ZrNiCuAl (F-43m) by WC => atomic volume 14.3 Å³ per atom
Sn₂Si₂CGe₃ (Amm2), at 2 GPa by PBEsol => atomic volume 20.7 Å³ per atom
PH₂F₃ (Cmcm), at 0.5 GPa by optB88-vdW => atomic volume 10.6 Å³ per atom
CdGaAsS (R3m), -2% biaxial strain in the (0001) plane by r²SCAN => atomic volume 23.3 Å³ per atom
MgPb₂S₂Se (I4/mmm), at 2 GPa by PET-OMAD-S (machine-learned potential) => atomic volume 23.2 Å³ per atom
SrPdCuGe₂ (I-4m2), at 16 GPa by PBEsol => atomic volume 16.4 Å³ per atom
Sr3SeTe2 (P-3m1) by MS2 => atomic volume 35.1 Å³ per atom
Ba₂ZrSnO₆ (Fm-3m) by MACE-MPA-0 (machine-learned potential) => atomic volume 15.0 Å³ per atom
CuAl₇ (P4/mmm) by PET-OMAD-S (machine-learned potential) => atomic volume 15.4 Å³ per atom
MgIn₃O (Pm-3m) by HSE06 => atomic volume 22.5 Å³ per atom
Al₃GaP₂Bi₂ (C2) by PET-MAD-S 1.6 (machine-learned potential) => atomic volume 25.6 Å³ per atom
FeIr₂Al₃ (P4/mmm) by HISS => atomic volume 12.5 Å³ per atom
HfTaPd₁₀ (C2/m) by TM => atomic volume 15.2 Å³ per atom
MgPbF6 (R-3) by HSE06 => atomic volume 15.0 Å³ per atom [experimental value: volume = 13.88 Å³/atom (diffraction)]
BaMg₂H₆ (P4/mmm) by PBEsol => atomic volume 13.5 Å³ per atom
Zr₂Ag₃ (P4/nmm), -2% biaxial strain in the (100) plane by HSE06 => atomic volume 19.2 Å³ per atom
Zn₃S₂Te (I-4m2), -0.5% uniaxial strain along [001] by r²SCAN => atomic volume 22.3 Å³ per atom
Ce₂NBi (P4/nmm) by MACE-MPA-0 (machine-learned potential) => atomic volume 25.1 Å³ per atom
Ba₃Cu₂O₅ (Immm) by HSE06 => atomic volume 16.2 Å³ per atom
zinc-blende BeS (F-43m), +1% biaxial strain in the (110) plane by PBEsol => atomic volume 14.4 Å³ per atom
Mg₃Ni₂Pd₄Sb₃ (Imm2) by MACE-MPA-0 (machine-learned potential) => atomic volume 16.6 Å³ per atom
InGaBP3 (P3m1), +1% biaxial strain in the (0001) plane by r²SCAN => atomic volume 19.4 Å³ per atom
Tl3VSeS3 (R3m) by r2SCAN+SOC => atomic volume 27.8 Å³ per atom
Ge (P43212) by Tersoff (force field) => atomic volume 21.8 Å³ per atom [experimental value: volume = 20.45 Å³/atom (diffraction)]
Au₂HgSiS₂Se₂ (Fmm2) by r²SCAN => atomic volume 23.8 Å³ per atom
BaCuBSe₃ (C2/m), at 2 GPa by MACE-MPA-0 (machine-learned potential) => atomic volume 24.2 Å³ per atom
Sr₃Ca₃CoCu₂Al₃ (Cm) by HSE12 => atomic volume 31.4 Å³ per atom
Be2SeS (Cmmm) by SCAN => atomic volume 16.5 Å³ per atom
ScRu₂P₂ (I4/mmm) by MACE-MPA-0 (machine-learned potential) => atomic volume 14.9 Å³ per atom
CaCN₂ (R-3m) by PET-OMat-S (machine-learned potential) => atomic volume 14.9 Å³ per atom [experimental value: volume = 14.54 Å³/atom (diffraction)]
Hf₄BN₃ (Pm-3m) by PET-MAD-S 1.6 (machine-learned potential) => atomic volume 12.2 Å³ per atom
CdI2-type SiS2 (P-3m1), at 4.5 GPa by r2SCAN+D4 => atomic volume 16.6 Å³ per atom [experimental value: SiS2 (I-42d) at ambient pressure: volume = 21.34 Å³/atom (diffraction)]